DD-RSH-CAM predicts that orthorhombic Zn₆SeTe₅ (space group Pmm2) has a calculated widest band gap in the vicinity of the Fermi level of 2.338 eV and a calculated E_gap (HOMO-LUMO) of 2.338 eV.
HSE06 predicts that Alᵢ× in monoclinic Ga₂Al₃BAs₆ (space group Cm) (72-atom supercell) has a calculated widest band gap in the vicinity of the Fermi level of 0.814 eV, a calculated E_gap (HOMO-LUMO) of 0.814 eV, a total spin magnetic moment of the cell of 1 μB and a maximum site-projected spin moment of 0.077 μB.
DD-r²SCANH gives Te substituting for Ti in Sn2TiO4 (space group P42/mbc) (1 in 4) a calculated widest band gap in the vicinity of the Fermi level of 2.505 eV and a calculated E_gap (HOMO-LUMO) of 2.505 eV. When Sn2TiO4 (P42/mbc) is measured, the optical gap is 1.5 eV (roughly, the onset of the photovoltage, at an unstated temperature, by surface photovoltage spectroscopy, on a powder).
HSE06 gives monoclinic BeAl₁₃P₄As₁₀ (space group C2) a calculated widest band gap in the vicinity of the Fermi level of 1.748 eV and a calculated E_gap (HOMO-LUMO) of 0.000 eV.